| compound | symmetry | case | observed | method | remark | result |
|---|---|---|---|---|---|---|
| magnesium scandium nitride MgSc3N | No. 65 | - | - | r2SCAN | - | volume per atom 18.7 Å^3/atom |
| Ga2B6N5P3 | No. 156 | keeping the Al2B6N5P3 lattice | - | HSE06 | - | theoretical Eg (direct) 1.331 eV |
| intermetallic MoNi3Ag4 | No. 160 | keeping the CoNi3Ag4 lattice | - | r2SCAN | - | theoretical energy gap 0.00 eV |
| zirconium titanium nitride Zr3TiN | No. 221 | - | - | HSE06 | - | theoretical energy gap 0.00 eV |
| intermetallic Pt4Ni4Ga | No. 139 | - | - | HSE06 | - | theoretical energy gap 0.00 eV |
| molybdenum sulfide MoS2 | No. 187 | under biaxial strain of +1.5% in the (0001) plane | - | rev-vdW-DF2 | - | theoretical energy gap 0.81 eV |
| vanadium gallium carbide V3GaC | No. 63 | - | - | PET-MAD-S 1.6 (machine-learned potential) | - | E_form -0.49 eV/atom |
| C2MgN2Se2 | No. 14 | - | - | HSE06+D3 | - | theoretical energy gap 4.03 eV |
| Al6TeSe2S3 | No. 156 | keeping the Ga6TeSe2S3 lattice | - | HSE06+D3 | - | theoretical Eg (direct) 2.060 eV; median of the energy distribution of optical transitions 6.305 eV |
| intermetallic Fe2PtNi3 | No. 123 | - | - | PBEsol | - | theoretical energy gap 0.00 eV |
| intermetallic IrRu | No. 141 | - | - | PET-OMat-S (machine-learned potential) | - | volume per atom 14.1 Å^3/atom |
| Nb3Ag2 | P63/mmc | - | - | PBEsol | - | N(E) within ~0.2 eV of EF 0.812 states/eV per atom |
| platinum palladium nickel germanide PtPd2NiGe4 | No. 6 | uniaxial [001] strain of +1.5% | - | WC | - | volume per atom 15.6 Å^3/atom |
| ScSnF5 | Immm | - | - | RPA@r2SCAN | - | E_form -3.27 eV/atom |
| monoclinic Y2O3 | C2/m | +1.5% biaxial strain in the (010) plane | unstrained Y2O3 (Ia-3): volume 14.89 Å³/atom (diffraction) | PET-MAD-S 1.6+D3(BJ) (machine-learned potential) | - | volume per atom 13.9 Å^3/atom |
| tin cobalt nitride Sn2CoN2 | No. 139 | - | - | PBEsol | doubtful | net magnetic moment μ 0.32 μB per atom |
| LaScAl2O6 | P4/mmm | +0.75% shear strain between [100] and [001] | - | mBJ | - | theoretical energy gap 2.69 eV |
| intermetallic HfMnCoPt | No. 47 | keeping the VMnCoPt lattice | - | LDA | - | net magnetic moment μ 0.38 μB per atom |
| intermetallic Pd2Ni | No. 139 | ferromagnetic (001) planes stacked antiferromagnetically | - | HSE03 | - | theoretical energy gap 0.00 eV |
| MgZn5S4Se2 | P3m1 | at 1 GPa | - | HSE06 | - | a 3.904 angstrom; lattice constant c 19.26 angstrom; density 4.164 g cm⁻³; mean nearest-neighbor separation 2.373 angstrom; shortest Mg–neighbor distance in the first coordination shell 2.442 angstrom; longest Mg–neighbour distance in the first coordination sphere 2.479 angstrom |
| bismuth nickel gallium oxide BiNi2GaO6 | No. 146 | - | - | LDA | - | N(E) within ~0.2 eV of EF 0.277 states/eV per atom; spin polarization near EF -72.60 %; maximum local spin moment 1.326 μ_B |
| platinum vanadium sulfide PtV2S6 | No. 12 | uniaxial [010] strain of -1% | - | r2SCAN+D3(BJ) | - | volume per atom 17.3 Å^3/atom |
| F | No. 87 | - | - | vdW-DF-cx | - | volume per atom 15.8 Å^3/atom |
| intermetallic Co7Al2 | No. 164 | FM spin arrangement | - | r2SCAN-L | doubtful: it includes the strain energy of another functional's geometry | E_form -0.19 eV/atom |